Calculations on Bi2RuFeO6 (space group R3) (+1.2% uniaxial strain along [0001]) with PBEsol yield a cell length a of 5.603 Å, a length of lattice vector c of 13.45 Å, a crystal density of 9.142 g/cm3, an average distance from each atom to its closest neighbor of 2.068 Å, a minimum distance from Ru to its nearest neighbors of 2.020 Å and a longest Ru–X distance (X = first-shell neighbor) of 2.026 Å. Calculations on diamond-cubic Ge (space group Fd-3m, cubic) with PET-OMAD-S (machine-learned potential) yield an average volume per atom of 23 Å³/atom. As measured, it has a volume of 22.64 Å³/atom (298 K, diffraction). With SevenNet-l3i5 (machine-learned potential), we obtain for Li2TaNbO6 (space group R3) (-1% biaxial strain in the (0001) plane) an average volume per atom of 11 Å³/atom. Calculations on NiAs-type BiNi (space group P63/mmc) with PBEsol yield a crystal density of 11.78 g/cm3, an average distance from each atom to its closest neighbor of 2.642 Å, a cell length a of 4.105 Å, a length of lattice vector c of 5.169 Å and a ⟨d⟩ from the Ni site to its 8 NNs of 2.671 Å. Measurements on BiNi (P63/mmc) find a = 4.072, c = 5.345 Å (NiAs type). With GFN1-xTB (tight binding), we obtain for W3VS2Se6 (space group Pm, monoclinic) an electronic DOS in a window of about ±0.4 eV centered on the Fermi energy of 0.388 states/eV per atom. Calculations on SnPtS4 (space group P2/m, monoclinic) with PBE+D3(BJ) yield a calculated Eg^dir of 1.114 eV. Calculations on B4NPSb2 (space group R3m, rhombohedral) with PBEsol yield a crystal density of 5.122 g/cm3, an average distance from each atom to its closest neighbor of 1.926 Å, a cell length a of 3.373 Å, a length of lattice vector c of 32.75 Å and a mean distance between the B site and its first-shell neighbors of 2.039 Å. With PBEsol, we obtain for ordered InP0.625As0.25Sb0.125 (space group R3m, rhombohedral) a cell length a of 4.243 Å, a length of lattice vector c of 83.46 Å, a crystal density of 5.150 g/cm3 and an average distance from each atom to its closest neighbor of 2.571 Å. With SCAN, we obtain for InAs (space group P4/mmm, tetragonal) (remark: doubtful: it includes the strain energy of another functional's geometry) a ΔHf of 0.1 eV per atom. Measurements on InAs (cubic, F-43m) find a formation enthalpy of -58 kJ/mol, or -0.301 eV/atom. Calculations on ordered ZnS0.8Te0.2 (space group I-4m2, tetragonal) with PBEsol yield an average volume per atom of 21 Å³/atom. With PBEsol, we obtain for Hg2SbI (space group P3m1, trigonal) (in the Hg2AsI lattice) an average distance from each atom to its closest neighbor of 2.797 Å and a ⟨d⟩ from the Sb site to its 6 NNs of 2.842 Å. With SevenNet-0 (machine-learned potential), we obtain for BaSnHf2O6 (space group P4/mmm, tetragonal) a bulk elastic modulus of 169 GPa. Calculations on NaBiPI (space group R3m) (on the lattice of AgBiPI) with LDA (remark: without LO-TO splitting) yield a highest phonon wavenumber at q = 0 (without LO–TO splitting) of 279 cm⁻¹. With SevenNet-l3i5 (machine-learned potential), we obtain for ordered Cd2NiSe1.5Te1.5 (space group Pm, monoclinic) (remark: without LO-TO splitting) a highest phonon wavenumber at q = 0 (without LO–TO splitting) of 218 cm⁻¹. With PBEsol, we obtain for La2YAlO6 (space group P3m1, trigonal) a ΔHf of -3.1 eV per atom. With PBEsol, we obtain for ordered PbS0.5Se0.5 (space group R-3m, rhombohedral) (biaxially strained by +4.5% in the (0001) plane) an out-of-plane strain normal to (0001) of -5.038 %.